First-principles data

MgCd2S3 [Imm2]
functional: PET-OMAD-S (machine-learned potential)
mean atomic volume: 24.0 Å3/atom

Y2Sc3N5 [C2/m]
functional: DFT-PBEsol
mean atomic volume: 12.4 Å3/atom

hcp Pb [P63/mmc]
functional: DFT-PBEsol
mean atomic volume: 29.9 Å3/atom
measured: volume 29.31 Å³/atom (diffraction)

Li2CaSiO4 (lithium calcium silicate) [I-42m]
functional: DFT-PBEsol
mean atomic volume: 10.2 Å3/atom
measured: volume 10.33 Å³/atom (diffraction)

β-PbO [Pbcm]
functional: PBE+D3
mean atomic volume: 20.3 Å3/atom
measured: volume 19.22 Å³/atom (diffraction)

NaBiSe2 [Fd-3m]
functional: MACE-MPA-0 (machine-learned potential)
mean atomic volume: 27.5 Å3/atom

Cd2ZnTe3 [P3m1]
functional: PET-MAD-S 1.6+D3(BJ) (machine-learned potential)
mean atomic volume: 32.3 Å3/atom

Ti4Pt4Si3Ge [P-43m]
functional: MACE-MPA-0 (machine-learned potential)
mean atomic volume: 17.3 Å3/atom

BiAlO3 [P4mm]
functional: DFT-PBEsol
mean atomic volume: 11.7 Å3/atom

CeFeCoGe2 [I-4m2]
functional: DFT-PBE
mean atomic volume: 16.7 Å3/atom

ZrVSi [P4/nmm]
functional: DFT-PBE
mean atomic volume: 16.4 Å3/atom
measured: volume 16.41 Å³/atom (diffraction)

ScMn2S3 [Immm]
functional: PET-OMat-S (machine-learned potential)
mean atomic volume: 17.3 Å3/atom

reidite (zirconium silicate)
functional: rigid-ion Morse (force field)
mean atomic volume: 9.9 Å3/atom
measured: volume 9.81 Å³/atom (diffraction)

AlInP2 [P-4m2]
functional: GFN1-xTB (tight binding)
mean atomic volume: 23.8 Å3/atom

CoFe [P2/c]
functional: MEAM (force field)
mean atomic volume: 11.4 Å3/atom
measured: CoFe (Pm-3m): volume 11.66 Å³/atom (diffraction)

Sr5Sb2PO12 [P-1]
functional: SevenNet-0 (machine-learned potential)
mean atomic volume: 13.8 Å3/atom

WCrO6 [Imma]
functional: PET-OMat-S (machine-learned potential)
remark: doubtful: it relaxed to a cell whose proportions differ from the given one's by over 8%
mean atomic volume: 16.0 Å3/atom

HfZrO4 (HZO) [Pban]
functional: DFT-PBEsol
mean atomic volume: 10.9 Å3/atom

BiSbTe3 [P2/m]
functional: SevenNet-0+D3(BJ) (machine-learned potential)
mean atomic volume: 32.5 Å3/atom

corundum-type indium oxide
functional: MACE-MPA-0 (machine-learned potential)
mean atomic volume: 13.2 Å3/atom
measured: volume 12.61 Å³/atom (diffraction)

BiSbSTe2 [Cm]
functional: DFT (LDA)
mean atomic volume: 28.9 Å3/atom

D024 TiPd3 [P63/mmc]
functional: DFT-PBE
mean atomic volume: 15.1 Å3/atom
measured: TiPd3 (Pm-3m): volume 13.94 Å³/atom (diffraction)

Zr2CN [P4/mmm]
functional: DFT-PBE
mean atomic volume: 12.6 Å3/atom

Al5P3As2 [Imm2]
functional: DFT-PBE
mean atomic volume: 21.9 Å3/atom

Hf4PtS8Se2 [Cm]
functional: PET-MAD-S 1.6+D3(BJ) (machine-learned potential)
mean atomic volume: 22.4 Å3/atom

RuRhCoAl3 [Amm2]
functional: DFT-r2SCAN
mean atomic volume: 12.6 Å3/atom

Ba5SrGaBiO2 [Pmm2]
functional: r2SCAN+rVV10
mean atomic volume: 30.9 Å3/atom

H2P2ZrO6 [P-3m1]
functional: PBE+D3(BJ)
mean atomic volume: 12.7 Å3/atom
measured: volume 12.89 Å³/atom (diffraction)

Co2Ni2Al3In [I4mm]
functional: DFT-PBEsol
mean atomic volume: 12.4 Å3/atom

Cd3S2Se [I-4m2]
functional: MACE-MPA-0 (machine-learned potential)
mean atomic volume: 27.5 Å3/atom

AlGe2TaO8 [I-4m2]
functional: DFT (LDA)
mean atomic volume: 10.3 Å3/atom

GaAlO3 [R3c]
functional: PBE+D3
mean atomic volume: 9.3 Å3/atom